DFT (PBE) run on Fe4Co3Pd (P4/mmm, #123) finished: density of states within about 0.2 eV of the Fermi energy = 0.969 states/eV per atom, electron spin polarization in an energy window around EF = -70.14 %, largest local spin magnetic moment μ_spin = 2.839 μB
DFT (PBE) run on Gd2SeP (R-3m, #166), +1.5% biaxial strain in the (0001) plane (remark: doubtful) finished: density of states within about 0.2 eV of the Fermi energy = 0.567 states/eV per atom
rev-vdW-DF2 run on PdNb2Te6, 2D sheet finished: density of states within about 0.2 eV of the Fermi energy = 0.285 states/eV per atom
DFT (r2SCAN) run on Ni2GeSi (Pmc2_1, #26) finished: density of states within about 0.2 eV of the Fermi energy = 0.278 states/eV per atom
DFT (PBE) run on TiNbCo6 (P4/mmm, #123) finished: density of states within about 0.2 eV of the Fermi energy = 0.987 states/eV per atom
DFT (r2SCAN) run on InBAsBi (R3m), on the lattice of InBAsSb (remark: doubtful) finished: density of states within about 0.2 eV of the Fermi energy = 0.028 states/eV per atom
DFT (LDA) run on Pd3Ni3GeSi2 (Pm, #6), -3% uniaxial strain along [100] finished: density of states within about 0.2 eV of the Fermi energy = 0.251 states/eV per atom
DFT (PBE) run on CaF2-type cobalt disilicide, +2.4% uniaxial strain along [111] finished: density of states within about 0.2 eV of the Fermi energy = 0.359 states/eV per atom, mean magnitude of the group velocity on the Fermi surface = 7.184 10⁵ m/s, E_strain = 5.141 meV per atom, uniaxial tensile stress (negative in compression) = 5.108 GPa
DFT (LDA) run on In3Pb2 (C2/m, #12) finished: density of states within about 0.2 eV of the Fermi energy = 0.490 states/eV per atom
DFT (LDA) run on ZrSnSe4 (P2/m, #10), on the lattice of ZrSnS4 finished: density of states within about 0.2 eV of the Fermi energy = 0.244 states/eV per atom
DFT (PBEsol) run on α-MoSi2 (I4/mmm), +1.6% uniaxial strain along [110], other dimensions held finished: density of states within about 0.2 eV of the Fermi energy = 0.083 states/eV per atom, E_strain = 4.884 meV per atom, uniaxial tensile stress (negative in compression) = 7.140 GPa
DFT (r2SCAN) run on VW3CN3 (P3m1, #156) finished: density of states within about 0.2 eV of the Fermi energy = 0.427 states/eV per atom
DFT (PBE) run on VPtNi (C2/c, #15), +2.4% biaxial strain in the (001) plane, other dimensions held finished: density of states within about 0.2 eV of the Fermi energy = 0.807 states/eV per atom
DFT (PBEsol) run on NbN (Fm-3m), on the lattice of HfN finished: density of states within about 0.2 eV of the Fermi energy = 0.547 states/eV per atom, Hill-averaged shear modulus GH = 103.7 GPa, VRH Young's modulus = 268.8 GPa, elastic constant C12 = 105.0 GPa, elastic constant C44 = 72.63 GPa, speed of sound (shear waves, polycrystal) = 3.655 km/s; vs experiment: unstrained NbN (Fm-3m): shear modulus 165 GPa (Voigt average of elastic constants measured by neutron scattering), Young's modulus 400 GPa (sound velocity), C12 134 GPa (295 K, neutron scattering), C44 117 GPa (295 K, neutron scattering); unstrained NbN (hexagonal epsilon-NbN, P63/mmc): transverse speed of sound 4.91 km/s (ceramic, 300 K, ultrasonic interferometry)
vdW-DF run on WTiSe3Te (P3m1, #156) finished: density of states within about 0.2 eV of the Fermi energy = 0.299 states/eV per atom
DFT (PBE) run on rhenium tetraboride (Immm, #71), +2.25% biaxial strain in the (010) plane, other dimensions held finished: density of states within about 0.2 eV of the Fermi energy = 0.223 states/eV per atom, E_strain = 19.59 meV per atom, average in-plane normal stress (+ tensile, − compressive) = 16.49 GPa